First-principles data

cubic strontium titanium oxide, +1% equibiaxial strain in (110); rigid-ion Morse (force field); volume: 12.2 A^3/atom; vs experiment: unstrained SrTiO3 (Pm-3m): volume = 11.91 Å³/atom (diffraction)
Pb2TiVO6 (P4/mmm); r²SCAN; density: 8.468 g/cm^3; mean distance to the closest neighbouring atom: 2.110 Å; lattice parameter along the a axis: 3.895 Å; unit-cell edge length c: 7.874 Å; mean bond length between the Pb site and its 12 nearest neighbours: 2.764 Å
Ga3B3N5P (P3m1); r2SCAN+rVV10; volume: 9.8 A^3/atom
face-centered cubic platinum; CHGNet 0.3.0 (machine-learned potential); volume: 15.7 A^3/atom; vs experiment: volume = 15.08 Å³/atom (diffraction)
MgZnTe2 (P3m1), +3% equibiaxial strain in (11-20); GGA-PBEsol (remark: doubtful); static relative permittivity: 10.3
Mg2EuPd9 (R-3m); PBE+U; volume: 18.0 A^3/atom
HfNbSi2C4 (P3m1), ε = +1.5% along [0001], all other strain components zero; PET-MAD-S 1.6 (machine-learned potential); E_strain: 2.614 meV per atom; uniaxial stress (tension positive): 4.383 GPa
SnSi3O8 (Immm), -3% equibiaxial strain in (010); HSE; theoretical band gap: 6.29 eV